Computed values

formula; space group; case; theory; result; observed
Ni2GaSi3; Pn-3m, #224; -; r2SCAN; "density 5.64 g/cm³; energy above competing phases 10 meV/atom; cohesive energy 4.73 eV/atom; states at Fermi level 0.17 per eV per atom"; -
MgInAlSnSb4; I-4; no spin; r2SCAN+rVV10; volume 33.0 Å³ per atom; -
Y2Pd4AlSn; P4/mmm, #123; -; PBEsol; "shear modulus 17 GPa; Young's modulus 48 GPa"; -
Zn2BeS3; Cc; (010) surface; r2SCAN+rVV10; ionization potential 6.35 eV; -
Sc6Ni8Zn15; Fm-3m, #225; -; r2SCAN; volume 14.4 Å³ per atom; -
KH4B5C2O8; Pma2, #28; -; r2SCAN; volume 11.9 Å³ per atom; -
LuAg3O6; P3_121, #152; (0001)-oriented surface, slab: large; the study of adsorption in HSE06 (starting from r2SCAN's structures); adsorption energy of OH by HSE06 1.96 eV; -
Rb2NaInAs2; Ibam, #72; -; the study of doping limits (r2SCAN+rVV10, against HSE06's band edges); n-type doping limit below the conduction-band bottom -0.28 eV; -
NiGa2; Immm, #71; -; r2SCAN; formation energy -0.33 eV per atom; -
InO(NO3); Aem2, #39; -; rev-vdW-DF2; volume 13.9 Å³ per atom; -
4H-barium ruthenate; P6_3/mmc, #194; -; r2SCAN; volume 13.7 Å³ per atom; BaRuO3 (R-3m): volume 13.78 Å³/atom (diffraction)
La3N2F2; R-3m, #166; -; r2SCAN+D4; formation energy -2.64 eV per atom; -